{"formula": "zinc yttrium nitride (ZnY3N)", "sg": "No. 221", "case": "lattice parameters set to MgY3N values", "xc": "r2SCAN meta-GGA", "electronic density of states near the Fermi level (within about 0.2 eV) [states/eV per atom]": 0.830}
{"formula": "strontium iron copper oxide (Sr2FeCuO6)", "sg": "No. 148", "case": "lattice parameters set to Sr2FeAuO6 values", "xc": "r2SCAN meta-GGA", "remark": "doubtful", "lowest optical-branch frequency at the BZ center (negative for an imaginary mode) [cm⁻¹]": 34.00}
{"formula": "intermetallic ZrCu2Sn", "sg": "No. 225", "xc": "r2SCAN meta-GGA", "electronic density of states near the Fermi level (within about 0.2 eV) [states/eV per atom]": 0.396, "Fermi-surface average of v_F [10⁵ m/s]": 5.173}
{"formula": "titanium chromium selenide (TiCrSe2)", "sg": "No. 162", "xc": "N12", "electronic density of states near the Fermi level (within about 0.4 eV) [states/eV per atom]": 0.812, "spin polarization around the Fermi energy [%]": 8.95, "maximum atom-resolved spin moment [μB]": 2.044}
{"formula": "intermetallic Ta5Ru3", "sg": "No. 123", "xc": "MACE-MPA-0 (machine-learned potential)", "remark": "doubtful: the cell is unstable against strain in DFT", "VRH shear modulus G [GPa]": 63.84, "modulus of elasticity (Hill average) [GPa]": 177.0, "single-crystal elastic constant C11 [GPa]": 319.6, "single-crystal elastic constant C12 [GPa]": 230.0, "single-crystal elastic constant C13 [GPa]": 223.1, "single-crystal elastic constant C33 [GPa]": 345.3}
{"formula": "MgInAlSe4", "sg": "I-4", "case": "+1.5% biaxial strain in the (110) plane", "xc": "HSE06 hybrid DFT", "calculated energy gap [eV]": 2.76}
{"formula": "ordered WSi0.75Ge0.25", "sg": "No. 12", "xc": "r²SCAN+rVV10", "remark": "doubtful: it includes the strain energy of another functional's geometry", "ΔE_f [eV/atom]": 0.15}
{"formula": "InGaBAs3", "sg": "Imm2", "xc": "DFT (PBEsol)", "ΔE_f [eV/atom]": 0.04}
{"formula": "scandium indium selenide (Sc2InSe)", "sg": "No. 166", "xc": "BLYP", "remark": "doubtful: it includes the strain energy of another functional's geometry", "ΔE_f [eV/atom]": -1.00}
{"formula": "ordered Hf0.5Ti1.5N", "sg": "No. 74", "xc": "DFT-LDA", "average volume per atom [A^3/atom]": 12.6}
{"formula": "zinc niobium fluoride (ZnNbF6)", "sg": "No. 149", "case": "at a pressure of 5 GPa", "xc": "r2SCAN meta-GGA", "lattice parameter a [Å]": 4.793, "lattice parameter c [Å]": 4.754, "density [g/cc]": 4.780, "mean nearest-neighbor separation [Å]": 1.976, "min. Nb–1NN distance [Å]": 1.973, "longest center-to-vertex distance in the Nb coordination polyhedron [Å]": 1.973}
{"formula": "molybdenum phosphide (MoP)", "sg": "No. 187", "case": "ε_biax = -1.5% in the (11-20) plane", "xc": "mTASK", "electronic density of states near the Fermi level (within about 0.2 eV) [states/eV per atom]": 0.348, "Fermi-surface average of v_F [10⁵ m/s]": 6.832}
{"formula": "tin selenide (SnSe2)", "sg": "No. 194", "xc": "PET-OMat-S (machine-learned potential)", "remark": "doubtful: it includes the strain energy of another functional's geometry", "ΔE_f [eV/atom]": -0.12, "measured": "SnSe2 (P-3m1): formation enthalpy = -120 kJ/mol (298 K, thermochemical tables)"}
{"formula": "calcium magnesium nitride (Ca2MgN2)", "sg": "No. 12", "case": "ε_biax = +1% in the (001) plane", "xc": "r2SCAN meta-GGA", "average volume per atom [A^3/atom]": 17.6}
{"formula": "Cd3Mg2S2Se3", "sg": "No. 160", "xc": "r2SCAN meta-GGA", "static relative permittivity": 8.3}
{"formula": "intermetallic Ta3Au", "sg": "No. 123", "xc": "PET-OMAD-S (machine-learned potential)", "K_0 [GPa]": 196}
{"formula": "tantalum rhodium boride (TaRh2B4)", "sg": "No. 71", "case": "uniaxially strained by +1.5% along [001], zero transverse strain", "xc": "DFT (PBEsol)", "calculated energy gap [eV]": 0.00}
{"formula": "Mo2Nb2CN3", "sg": "No. 6", "xc": "r2SCAN meta-GGA", "average volume per atom [A^3/atom]": 10.5}
{"formula": "intermetallic BaPd2Ga", "sg": "No. 166", "xc": "DFT (PBEsol)", "lowest optical-branch frequency at the BZ center (negative for an imaginary mode) [cm⁻¹]": 56.34, "phonon contribution to the basal-plane electrical resistivity at 300 K [μΩ-cm]": 20.22, "c-axis resistivity due to electron-phonon scattering at 300 K [μΩ-cm]": 85.67, "EPC constant λ": 0.505, "electronic mean free path at T = 300 K [nm]": 5.792}
{"formula": "Ir4PdAuZn6", "sg": "I4/mmm", "xc": "r2SCAN meta-GGA", "lattice parameter a [Å]": 4.308, "lattice parameter c [Å]": 17.95, "density [g/cc]": 14.60, "mean nearest-neighbor separation [Å]": 2.599, "min. Au–1NN distance [Å]": 2.677, "longest center-to-vertex distance in the Au coordination polyhedron [Å]": 3.047}
{"formula": "Cu2Sb-type AlMnGe", "case": "ε_biax = -1% in the (110) plane", "xc": "r²SCAN+rVV10", "electronic density of states near the Fermi level (within about 0.2 eV) [states/eV per atom]": 0.314, "spin polarization around the Fermi energy [%]": 44.88, "maximum atom-resolved spin moment [μB]": 2.530, "E(ε) − E(0) [meV per atom]": 2.918, "direction-averaged in-plane stress σ_ip (positive for tension) [GPa]": -3.193, "measured": "unstrained AlMnGe (Cu2Sb type, P4/nmm): ordered moment = 1.7 μB (for Mn, M(I) site)"}
{"formula": "lanthanum rhodium phosphide (LaRhP)", "sg": "No. 187", "xc": "RPA@r²SCAN", "ΔE_f [eV/atom]": -1.19}
{"formula": "In2BiSbS6", "sg": "Pmn21", "case": "-0.75% biaxial strain in the (100) plane", "xc": "RS-DDH", "calculated energy gap [eV]": 2.25}
{"formula": "aluminum selenide (Al2Se5)", "sg": "No. 87", "case": "uniaxial strain ∥ [100]: -2%", "xc": "SOGGA11-X", "calculated energy gap [eV]": 3.87}